DFT-r2SCAN predicts that Ni9Si2Sb (P4/mmm) has a theoretical Eg of 0.00 eV.
When Rb2Gd4Cu4S9 (C2/m) is measured, the optical gap is 1.94 eV (at an unstated temperature, by diffuse reflectance). DFT-HSE06 gives the rubidium gadolinium copper sulfide Rb2Gd4Cu4S9 (C2/m) a theoretical Eg of 1.77 eV.